First-principles data

Crystal, Space group, Case, Functional, Theoretical bandgap energy [eV], observed
rhombohedral Hf3Rb4O8, R-3m, -, r²SCAN, 3.18, -
orthorhombic TaNI2, Imm2, -, HSE06, 0.79, -
orthorhombic Nb3Ba2RbO10, Cmcm, -, HSE06, 2.84, -
orthorhombic AuLi2Cl3, C222, -, HSE06, 3.30, -
monoclinic In2Mg2Se5, C2, -, HSE06, 2.34, -
monoclinic Cu3BI6, C2, no spin, HSE06+D3, 2.52, -
orthorhombic SnIBr, Pnma, start: r²SCAN, GW (G₀W₀@r2SCAN), 3.47, -
trigonal SnIr2Hf2, P3m1, -, PBE, 0.73, -
monoclinic Rb2GeS3, C2/m, -, DD-r2SCANH with spin-orbit coupling, 4.58, -
cubic Cu3Li5S4, P-43m, -, HSE06, 2.87, -
trigonal In2Zn3S6, P3m1, -, HSE06, 1.03, band gap 2.8 eV (optical absorption)
Li2BeF4, Fd-3m, -, HSE06, 11.60, -